Computed values

With r²SCAN, we obtain for BiNbO₆Sr₂ [R3, No. 146] an average volume per atom of 16 A^3/atom.
Calculations on F₆Rb₃Tl [I4/mmm, No. 139] with r²SCAN yield an average volume per atom of 23 A^3/atom. In experiments on F6Rb3Tl (I4/mmm), the volume is 20.11 Å³/atom (diffraction).